| Crystal | Space group | Case | Theory | Remark | Result | measured |
|---|---|---|---|---|---|---|
| rhombohedral Fe2ZnCaO6 | R3 | - | DFT-r2SCAN | - | formation enthalpy -1.83 eV per atom | - |
| paramontroseite VO2 | - | - | DFT-r2SCAN | - | mass density 4.36 g cm⁻³; E_compound − E_competing phases 59 meV/atom; atomisation energy per atom 6.02 eV per atom; DOS at the Fermi level 0.41 per eV per atom | density = 4 g/cm³ (paramontroseite, orthorhombic); VO2 (monoclinic, P21/c): cohesive energy = 5.9241 eV per atom (0 K) |
| tetragonal Bi5K3O12 | I4mm | - | DFT-r2SCAN | - | cell volume per atom 15.4 Å3/atom | - |
| rhombohedral AgCmO2 | R-3m | - | DFT-r2SCAN | - | mass density 8.87 g cm⁻³; E_compound − E_competing phases 53 meV/atom; atomisation energy per atom 5.31 eV per atom | - |
| monoclinic Fe2YNaO6 | P2_1/m | - | r2SCAN+U | - | mass density 5.02 g cm⁻³; E_compound − E_competing phases 48 meV/atom; DOS at the Fermi level 0.09 per eV per atom | - |
| trigonal VMnLiI6 | P312 | - | r2SCAN+U+rVV10 | - | formation enthalpy -0.80 eV per atom | - |
| Ag2Te | P63/m | - | DFT-PBE | - | mass density 3.59 g cm⁻³; E_compound − E_competing phases 53 meV/atom; atomisation energy per atom 2.49 eV per atom | Ag2Te (P21/c): density = 8.32 g/cm³, cohesive energy = 2.82 eV per atom (heats of formation) |
| orthorhombic CsSiBO4 | Pnma | - | r2SCAN0 | - | magnetic moment per atom 0.00 μB/atom | - |
| hexagonal BeVGe | P6_3/mmc | - | DFT-r2SCAN | - | bulk modulus 131 GPa | - |
| LiVMoO6 | Immm | - | DFT-PBE | - | formation enthalpy -2.18 eV per atom | - |
| trigonal V5Li2F12 | P-3 | - | r2SCAN+rVV10 | the magnetic order is undecided | site magnetic moment (max.) 2.24 Bohr magnetons; energy of the lowest non-ferromagnetic order relative to the ferromagnetic state -124 meV per magnetic atom | - |
| monoclinic K2VO6As | C2 | - | DFT-r2SCAN | - | formation enthalpy -2.10 eV per atom | - |
| triclinic Cu4Cs3O8 | P-1 | - | DFT-r2SCAN | - | mass density 4.61 g cm⁻³; E_compound − E_competing phases 46 meV/atom; atomisation energy per atom 3.66 eV per atom; DOS at the Fermi level 0.53 per eV per atom | - |
| tetragonal AgCsCl2 | I-42d | - | DFT-r2SCAN | - | formation enthalpy -1.43 eV per atom | - |
| orthorhombic MoTi2B4 | Imm2 | - | DFT-r2SCAN | - | formation enthalpy -0.96 eV per atom | - |
| trigonal Tm2GeTe3O12 | P3 | - | r2SCAN+rVV10 | - | cell volume per atom 14.6 Å3/atom | - |
| triclinic BaAg3P2O8 | P-1 | - | DFT-r2SCAN | the magnetic order is undecided | site magnetic moment (max.) 0.44 Bohr magnetons; net magnetization 0.00 T; energy of the lowest non-ferromagnetic order relative to the ferromagnetic state -1 meV per magnetic atom | - |
| tetragonal UPSe | P4/nmm | - | DFT-PBE | - | site magnetic moment (max.) 2.00 Bohr magnetons; net magnetization 0.42 T; abs(P(EF)) 86 %; energy of the lowest non-ferromagnetic order relative to the ferromagnetic state 10 meV per magnetic atom | ordered moment = 1.4 μB (ZrSiS type, for U); UPSe (I4/mmm): saturation moment per atom = 0.3433 μB (5 K, spontaneous moment from easy-axis magnetisation) |
| GaNbO4 | Pnc2 | - | DFT-r2SCAN | - | mass density 5.90 g cm⁻³; E_compound − E_competing phases 22 meV/atom; atomisation energy per atom 5.98 eV per atom | - |
| AuIrF8 | P21 | - | DFT-PBE | - | mass density 4.51 g cm⁻³; E_compound − E_competing phases 12 meV/atom; atomisation energy per atom 3.28 eV per atom; DOS at the Fermi level 0.71 per eV per atom | - |
| orthorhombic CoBiO3 | Pnma | spin-paired calculation | r2SCAN+U | - | computed direct gap Eg^dir 0.96 eV | - |
| tetragonal SrGeN2 | I-42d | - | DFT-r2SCAN | - | cell volume per atom 14.3 Å3/atom | - |
| orthorhombic BeEu2Si3 | Fmmm | - | DFT-r2SCAN | - | cell volume per atom 20.1 Å3/atom | - |
| K2NiO2 | I4/mmm | - | DFT-PBE | - | cell volume per atom 20.7 Å3/atom | volume = 20.06 Å³/atom (diffraction) |
| rhombohedral BaTl4Te3 | R-3m | - | DFT-HSE06 | - | computed VBM–CBM gap 1.00 eV | - |
| rhombohedral Ir3Y | R-3m | - | DFT-PBE | - | formation enthalpy -0.58 eV per atom | - |
| monoclinic NiGaO5As | C2/c | - | DFT-r2SCAN | - | site magnetic moment (max.) 1.65 Bohr magnetons; net magnetization 0.00 T; energy of the lowest non-ferromagnetic order relative to the ferromagnetic state -1 meV per magnetic atom | - |
| Y2FeO5 | C2/m | - | the learned potential PET-OMATPES, at its own relaxed structure and not DFT's | - | equilibrium volume predicted by a machine-learned interatomic potential 12.62 Å3/atom; formation energy ΔEf with structures relaxed and evaluated by a machine-learned interatomic potential -2.997 eV per atom; ΔE_MLIP vs. competing phases (all phases MLIP-relaxed) -10 meV/atom | - |
| ThSiN3 | P21/c | - | DFT-r2SCAN | - | formation enthalpy -1.30 eV per atom | - |
| monoclinic BiAcLaI5 | C2/m | - | DFT-HSE06 | - | computed VBM–CBM gap 1.22 eV | - |
| BaAuSb | P63/mmc | - | DFT-r2SCAN | - | bulk modulus 50 GPa | - |
| tetragonal Mg2Ca2As2O | I4/mmm | - | DFT-HSE06 | - | computed VBM–CBM gap 1.72 eV | - |